DFT results

When C11H12Cl2N2OS2 (space group P-1, No. 2) is calculated with HSE06, the computed least direct gap is 3.96 eV and the computed band gap with spin-orbit coupling is 3.96 eV.
When CsCdAsBr6 (space group P312) is calculated with HSE06, the computed least direct gap is 4.02 eV, the computed band gap with spin-orbit coupling is 3.77 eV and the computed least direct gap with spin-orbit coupling is 3.85 eV.
We ran HSE06 on F8 H2 Na1 Pd1 (space group P-1, No. 2) and found that its computed least direct gap is 1.68 eV.
We ran r2SCAN+rVV10 on Na2C6O4Br2·4H2O (space group P-1, No. 2) and found that its computed least direct gap is 1.59 eV.
We ran GW (G₀W₀@r2SCAN) on La3Au3Sb4 (space group I-43d) and found that its computed least direct gap is 1.05 eV, its quasiparticle weight at valence top is 0.77, its quasiparticle weight at conduction bottom is 0.77, its computed band gap with spin-orbit coupling is 0.77 eV and its computed least direct gap with spin-orbit coupling is 0.93 eV. In experiments on it, the smallest direct gap is 0.7 eV (polycrystal, optical reflectivity) and the band gap is 0.15 eV (polycrystal, optical reflectivity).
When At1 Br4 Cs1 (space group C2/c, No. 15) is calculated with HSE06, the computed least direct gap is 2.87 eV, the computed band gap with spin-orbit coupling is 2.62 eV and the computed least direct gap with spin-orbit coupling is 2.62 eV.
When Cr1 O6 Pd3 (space group Cmmm, No. 65) is calculated with HSE06, the computed least direct gap is 0.71 eV.
We ran HSE06 on At1 F2 Rb1 (space group R-3m, No. 166) and found that its computed least direct gap is 2.78 eV, its computed band gap with spin-orbit coupling is 2.13 eV and its computed least direct gap with spin-orbit coupling is 2.15 eV.
We ran HSE06 on double perovskite Sr2DyRuO6 (remark: 4f levels left out) and found that its computed least direct gap is 2.55 eV.
We ran r2SCAN+rVV10 on Br6 Na2 Tl1 Y1 (space group R3, No. 146) and found that its computed least direct gap is 4.28 eV and its computed band gap with spin-orbit coupling is 3.86 eV.
We ran HSE06 on B1 F5 Mn1 (space group C2/c, No. 15) and found that its computed least direct gap is 6.25 eV.
We ran r2SCAN on Ce1 N1 Sb1 Zn1 (space group P4/nmm, No. 129) and found that its computed least direct gap is 0.12 eV and its computed band gap with spin-orbit coupling is 0.00 eV.